When SrCuF₄ (strontium copper fluoride) (I4₁/a) is calculated with GGA-PBEsol, the volume is 14.3 Å3/atom. Experimentally, SrCuF4 (I4/mcm) has a volume of 14.16 Å³/atom (diffraction).

We ran DFT-LDA on Ag2 Br6 Te1 (R-3) (R3 site ordering, fraction of unlike pairs = 33%) (remark: doubtful: it includes the strain energy of another functional's geometry) and found that its total energy with respect to the R-3 configuration with 67% unlike-atom pairs is 108.6 meV atom⁻¹.

We ran GGA-PBEsol on Ge1 Si5 (P3m1) (-1.2% axial strain in the [11-20] direction) and found that its volume is 20.3 Å3/atom.

When MgNa₂SnS₄ (magnesium sodium tin sulfide) (P-42m) (fixed MgAg₂SnS₄ cell) is calculated with r²SCAN, the m_e* is 0.33 m_e.

When CsInMo₂O₈ (cesium indium molybdenum oxide) (P-3m1) (+2.4% axial strain in the [11-20] direction) is calculated with r²SCAN (remark: doubtful), the m_e* is 2.62 m_e.

When CoIr₃ intermetallic (Pm-3m) (ε_biax = +1.2% in the (001) plane) is calculated with PET-OMAD-S (machine-learned potential), the strain energy per atom is 7.199 meV atom⁻¹ and the average in-plane stress (tensile positive) is 7.110 GPa.

When La₂NiSi₃ (lanthanum nickel silicide) (P-62m) is calculated with GGA-PBEsol, the enthalpy of formation is -0.72 eV/atom.

We ran rev-vdW-DF2 on C1 Se2 (P4₂/mnm) (under +2.25% shear between [110] and [001]) (remark: doubtful) and found that its harmonic mean of the directional hole effective masses is 0.945 m_e.

We ran DFT-LDA on C₆H₁₁F₆N₂P (P2₁/c) and found that its volume is 8.6 Å3/atom. Experiment gives it a volume of 9.88 Å³/atom (173 K, diffraction).

When ordered Sr₀.₇₅Ca₀.₂₅O₃ (C2) (under +5.4% shear between [010] and [001]) is calculated with GGA-PBEsol, the harmonic mean of the directional hole effective masses is 2.241 m_e, the strain energy per atom is 2.212 meV atom⁻¹ and the shear stress σ_s is 0.985 GPa.

We ran r²SCAN on a sheet of Sb5P (remark: doubtful: it relaxed to a cell whose proportions differ from the given one's by over 8%) and found that its valence band maximum below the vacuum level is 4.28 eV.

We ran SCAN+rVV10 on Al3 As3 B5 N5 (P3m1) and found that its volume is 11.2 Å3/atom.